Computed values

Crystal; Symmetry; Case; Functional; Remark; Result; experiment
In3NPAs; Imm2; -; PBEsol+D3(BJ); -; lowest q = 0 optical phonon frequency ν_opt (minus sign if imaginary) 40.32 cm-1; -
CdGa₂S₄; Fd-3m; uniaxial strain ε = -2.4% along [001]; DFT (PBEsol); -; mean atomic volume 19.9 Å³ per atom; unstrained CdGa2S4 (I-4): volume 22.37 Å³/atom (diffraction)
InGaAlP3; Cm; -0.75% biaxial strain in the (100) plane; DFT (PBE); -; mean atomic volume 22.3 Å³ per atom; -
MnSb₂F₁₂; -; 2D sheet, uniaxial strain εyy = +0.75%, y in-plane and ⊥ shortest lattice vector; DFT (PBEsol); -; "largest single-site spin moment (m_max) 4.140 Bohr magnetons; ΔE vs. the undeformed cell 0.081 meV per atom; uniaxial stress (tension positive) 0.203 N/m"; -
GaAlN₂; P3m1; (0001)-plane biaxial strain: +0.8%; GLLB-SC; -; hole effective mass mh* harmonically averaged over directions 0.839 m₀; -
MoGeSi; Cmcm; (010)-plane biaxial strain: -2%; r2SCAN+rVV10; -; electronic density of states near the Fermi level (within about 0.2 eV) 0.112 states/eV per atom; -
HfSiO4; F-43m; -0.75% biaxial strain in the (001) plane; DFT (PBE); -; "ΔE vs. the undeformed cell 0.644 meV per atom; average in-plane stress (tensile positive) -0.566 GPa"; -
bixbyite In2O3; Ia-3; -; SevenNet-0 (machine-learned potential); -; mean atomic volume 13.6 Å³ per atom; volume 12.94 Å³/atom (diffraction)
LaSi₂; P4₃32; -; PET-OMat-S (machine-learned potential); -; mean atomic volume 22.2 Å³ per atom; -
Zr₄GeSb₇; Pm; (001)-plane biaxial strain: +0.8%; PET-MAD-S 1.6 (machine-learned potential); -; "ΔE vs. the undeformed cell 1.556 meV per atom; average in-plane stress (tensile positive) 1.290 GPa"; -
NdPd2Si2; I4/mmm; +0.8% biaxial strain in the (001) plane; SevenNet-0 (machine-learned potential); -; "ΔE vs. the undeformed cell 0.911 meV per atom; average in-plane stress (tensile positive) 1.032 GPa"; -
Ga₂PI; R3m; -; PBE0@PBE; -; calculated bandgap energy 1.49 eV; -
Cu2InScO4; P-31m; -1.5% uniaxial strain along [0001]; CHGNet 0.3.0+D3(BJ) (machine-learned potential); -; "ΔE vs. the undeformed cell 2.091 meV per atom; σ (uniaxial, tension positive) -3.328 GPa"; -
CSiO4; R-3m; at 8 GPa; DFT (PBE); -; calculated bandgap energy 2.41 eV; -
Sc₂ZnSi; P4/mmm; external pressure of 6 GPa; DFT (PBEsol); -; mean atomic volume 16.5 Å³ per atom; -
Cs₂AlGaS₄; C2; (001) in-plane biaxial strain of +2.4%, no out-of-plane cell relaxation; DFT (PBEsol); -; calculated direct gap Eg,dir 3.057 eV; -
cubic K₂OsBr₆; -; -; DFT-LDA; -; net spin moment 0.20 μB per atom; -
Fe₃Ni₅Pt₈; Amm2; -; DFT (PBEsol); -; "density 16.06 g/cm3; average nearest-neighbor distance 2.615 angstrom; a-axis length 2.682 angstrom; lattice parameter b 5.371 angstrom; cell length c 29.03 angstrom; ⟨dNN⟩ (Ni site, 12-fold coordination) 2.639 angstrom"; -
Ag2CO3; C2/m; at 2.5 GPa; DFT (PBE); doubtful; hole effective mass mh* harmonically averaged over directions 1.453 m₀; -
Ge₂SbGaTe₅; P3m1; (0001)-plane biaxial strain: -1%; PBE+rVV10L; -; mean atomic volume 28.1 Å³ per atom; -
HfZrGeSiO₈; I-4; -; DFT (PBE); -; mean atomic volume 10.3 Å³ per atom; -
B₄Sb₃P; P-43m; -; HSE03; -; calculated bandgap energy 1.23 eV; -
rutile (TiO₂); -; applied [001]–[100] shear of +3%; DFT (PBEsol); without LO-TO splitting; highest-frequency Γ mode without LO–TO splitting 794 cm-1; unstrained TiO2 (rutile, P42/mnm): highest zone-centre phonon 826 cm⁻¹ (Raman)
beta-Mg₃As₂; P-3m1; -; r2SCAN meta-GGA; -; "density 3.506 g/cm3; average nearest-neighbor distance 2.660 angstrom; a-axis length 4.256 angstrom; cell length c 6.727 angstrom; ⟨dNN⟩ (As site, 7-fold coordination) 2.755 angstrom"; "a = 4.264, c = 6.738 Å (La2O3 type); Mg3As2 (Mn2O3 type, Ia-3): density 3.148 g/cm³"